C12H8AgN5O3 in C2, 4 GPa
functional: r2SCAN+D3(BJ)
remark: without LO-TO splitting
maximum zone-center phonon frequency (no LO-TO splitting): 3270 cm⁻¹

Ta-Au compound TaAu3 in Pmmn
functional: r²SCAN
density of states N(E) averaged over approximately E_F ± 0.2 eV: 0.314 states/eV per atom
shear modulus (VRH average): 62.47 GPa
polycrystalline Young's modulus (Hill): 169.2 GPa
Poisson's ratio (Voigt–Reuss–Hill average): 0.354
aggregate compressional wave velocity V_P: 3.861 km/s
shear sound speed (polycrystalline): 1.834 km/s

barium nickel iron oxide Ba2NiFe2O6 in Cmce
functional: PBE+U
maximum spin magnetic moment on a single atom: 4.090 μ_B

gadolinium niobium oxide Gd3NbO7 in C2221, +3% shear deformation between [010] and [100]
functional: PBEsol
net spin moment: 1.91 Bohr magnetons per atom

barium zincate in P3121, uniaxial strain ε = -1% along [0001]
functional: HSE06
a-axis lattice constant: 5.913 Å
c lattice constant: 6.665 Å
theoretical density: 5.793 g/cc
mean nearest-neighbour (NN) spacing: 2.113 Å
shortest bond length from Zn to its first coordination sphere: 1.935 Å
longest Zn bond length in the first coordination shell: 2.028 Å
observed: unstrained BaZnO2 (hexagonal, distorted low-quartz type, P3121): a = 5.927 Å

palladium titanium nickel germanide PdTiNi2Ge2 in P-6m2
functional: PBEsol
ΔH_f: -0.28 eV/atom

MgZnPbSnTe4 in P2/m
functional: HSE06
theoretical bandgap energy: 0.00 eV

K2VCl3F in Immm, antiferromagnetic order between adjacent (001) planes
functional: r²SCAN
a-axis lattice constant: 4.957 Å
lattice parameter b: 4.151 Å
c lattice constant: 15.92 Å
theoretical density: 2.579 g/cc
mean nearest-neighbour (NN) spacing: 2.555 Å

magnesium vanadium iodide MgVI4 in P2/m
functional: BEEF-vdW
incompressibility: 14 GPa

Pd-Ni-Ag compound PdNi4Ag in F-43m
functional: TPSS
density of states N(E) averaged over approximately E_F ± 0.2 eV: 1.372 states/eV per atom

L12 Pd3Sn
functional: PET-OMAD-S (machine-learned potential)
volume: 15.7 Å³ per atom
observed: volume 15.71 Å³/atom (diffraction)

FeAu12In3 in P4/mmm
functional: HSE06
theoretical bandgap energy: 0.00 eV

ZnWO4 in P2/c, at 20 GPa
functional: PBEsol
volume: 9.9 Å³ per atom
observed: ZnWO4 (P2/c) at ambient pressure: volume 11.03 Å³/atom (diffraction)

indium gallium magnesium sulfide InGaMgS4 in R3m
functional: SevenNet-l3i5 (machine-learned potential)
ΔH_f: -0.76 eV/atom

titanium nitride Ti4N in Cmce
functional: r²SCAN
volume: 14.7 Å³ per atom

CuGaP2Se6 in P-31c
functional: HSE06+D3(BJ)
theoretical bandgap energy: 1.15 eV

molybdenum carbide Mo3C2 in P4/mbm, constrained to the Mo3B2 lattice
functional: r2SCAN+rVV10
density of states N(E) averaged over approximately E_F ± 0.2 eV: 0.743 states/eV per atom

tungsten cobalt germanide WCoGe in Pnma
functional: AM05
density of states N(E) averaged over approximately E_F ± 0.4 eV: 0.696 states/eV per atom

Hf3Zr3GeSi2 in P-62m, (11-20)-plane biaxial strain: +1.5%, cell clamped out of plane
functional: r2SCAN+SOC
density of states N(E) averaged over approximately E_F ± 0.2 eV: 0.509 states/eV per atom

magnesium indium hafnium nitride MgIn2HfN4 in P2/m
functional: PET-MAD-S 1.6 (machine-learned potential)
ΔH_f: -0.78 eV/atom

calcium hafnium tin oxide Ca3HfSnO7 in I4mm
functional: mBJ
reciprocal of the direction-averaged inverse hole effective mass: 1.657 m₀

Co-Pd-Ni compound Co6PdNi in Pmm2
functional: EAM (force field)
lowest zone-center optical phonon frequency (negative if imaginary): 79.38 cm⁻¹

iron iridium nickel germanide Fe4IrNiGe2 in P-4m2
functional: rVV10
remark: doubtful: it includes the strain energy of another functional's geometry
ΔH_f: -0.01 eV/atom

strontium metaborate in Cccm, constrained to the CaB2O4 lattice
functional: SCAN
strong-absorption onset (α = 10 μm⁻¹): 9.420 eV
R at 589 nm: 6.927 %
real part of the complex refractive index at 589 nm: 1.714
extinction coefficient k at 589 nm: 0.000
real part of the complex refractive index at 193 nm: 1.902
extinction coefficient k at 193 nm: 0.034
observed: unstrained SrB2O4 (Pbcn): refractive index 1.66 (powder, at 589 nm, greatest principal value, grain immersion)